Calculated properties

Formula	Symmetry	Case	measured	Theory	Remark	Result
AgBiMo2O8	I-4	vanadium at the Mo position (site 1 of 2), 1 out of 4	-	DFT-r2SCAN	-	net spin moment of the cell 1 μB; largest spin moment on one atom 0.238 μB
Ni3Cu3Sb2	P-4m2	-	-	AM05	-	density of states within about 0.4 eV of the Fermi level 0.535 states/eV per atom
Mg2SSe	P-4m2	Cl substituting for Se, 1 in 8	-	BLYP+D3(BJ)	-	calculated widest gap near the Fermi level 2.849 eV; calculated gap between filled and empty levels 0.000 eV
Nb2W2Se5Te3	P3m1	neutral Te_{Nb} center (next to 3 Se and 3 Te), 36-site supercell, all Δμ = 0 relative to the elemental phases	-	rev-vdW-DF2	-	formation energy 3.4 eV
(11-20)-oriented ordered Si0.5Ge0.5 surface	R-3m	hydrogen-terminated film, 5.9 Å thick	Si0.5Ge0.5 (alloy, amorphous): optical gap = 1.43 eV (film, hydrogenated a-Si,Ge:H, about 50 at.% Ge, magnetron sputtered, Tauc plot)	HSE06@PBE	-	calculated band gap 2.1 eV
SrCaC2O6	Pmc2_1	neutral v_{O} center (site 1 of 4), 40-site supercell, all Δμ = 0 relative to the elemental phases	-	RPBE	doubtful: it includes the strain energy of another functional's geometry	formation energy 4.3 eV
GaAl3B2N6	Cm	neutral Al vacancy (site 2 of 3), 36-atom cell	-	DFT-PBE	-	net spin moment of the cell 3.001 μB; largest spin moment on one atom 0.501 μB
ordered Cd0.5Zn0.5O	-	thin film exposing the (11-20) face, ~8 Å thick, indexed on the ordered crystal's axes, outermost Cd replaced by Mg	-	HSE06@PBE	-	electron affinity 4.3 eV
Na2MgSeS	I2_12_12_1	-	-	DFT-PBEsol	-	shear modulus (Hill average) 11.34 GPa; Young's modulus (Hill average) 29.63 GPa; highest zone-centre vibration of the computed cell 320.4 cm⁻¹; energy of mixing from Na2MgSe2 and Na2MgS2 in the P-4m2 structure 0.459 meV/atom; Poisson's ratio (Hill average) 0.306; longitudinal speed of sound in a polycrystal 4.193 km/s
YTaW4	F-43m	neutral Y vacancy, 24-atom cell	-	DFT-PBEsol	-	mean outward shift of the defect site's first shell of neighbours -0.036 Å; largest shift of a host atom 0.040 Å
(11-20)-oriented hexagonal lanthanum oxide surface	P-3m1	9.8 Å thick	La2O3 (P-3m1): electron affinity = 1.9 eV	DFT-PBE	-	electron affinity 1.2 eV
LuSc2N3	P-3m1	-	-	MACE-MPA-0 (machine-learned potential)	-	elastic constant C44 157.5 GPa
boron nitride	P-6m2	ultrathin sheet, 3 layers thick	-	rVV10	-	mean distance to the nearest neighbour 1.455 Å; height between the outermost atoms 6.678 Å; mean spacing of the layers 3.338 Å
ordered PbSe0.75S0.25	Pm-3m	-	-	DFT-PBE	-	highest zone-centre vibration of the computed cell 87.70 cm⁻¹
Si3Ge9N16	P1	Al substituting for Ge (site 2 of 9), 1 in 9	-	DFT-PBE	-	substitution energy -1.0 eV
(1 0 0)-oriented Ga3As2Sb surface	I-4m2	6.2 Å thick	-	PBE+D3(BJ)	doubtful: it includes the strain energy of another functional's geometry	surface energy 0.8 J/m2
GeSb2Se2Te2	R-3m	Br substituting for Se, 1 in 8	-	DFT (LDA)	-	density of states within about 0.4 eV of the Fermi level 0.429 states/eV per atom
(11-20)-oriented palladium(II) selenide surface	P6_3/mmc	5.7 Å thick	-	PET-MAD-S 1.6 (machine-learned potential)	-	surface energy 0.5 J/m2
LiBiO3	R-3c	-	-	DFT-PBE	-	lattice constant a 5.456 Å; lattice constant c 14.46 Å; density 7.052 g/cm³; mean distance to the nearest neighbour 1.969 Å; shortest distance between two atoms 1.926 Å
(0 1 0)-oriented Pt2AgCu4Al3 surface	Cm	6.3 Å thick	-	DFT-PBEsol	-	density of states within about 0.2 eV of the Fermi level 0.432 states/eV per atom
RbCu4S3	P4/mmm	P_{S} center (8-fold site), 1 out of 12	-	DFT-PBEsol	-	density of states within about 0.4 eV of the Fermi level 0.410 states/eV per atom
(10-10)-oriented Cu2InAlO4 surface	P-3m1	13.3 Å thick	-	DFT (LDA)	-	ionization potential 5.3 eV
Sb2S3	Pnma	sheet, 1 layer	bulk Sb2S3 (orthorhombic stibnite, Pnma): band gap = 1.7 eV (single crystal, optical absorption)	PBE+D3(BJ)	-	calculated band gap 1.2 eV
(1 1 0)-oriented zinc telluride surface	-	6.6 Å thick	surface energy = 0.56 J/m² ((110) face, fracture energy, fracture experiments)	r²SCAN+D4	-	surface energy 0.4 J/m2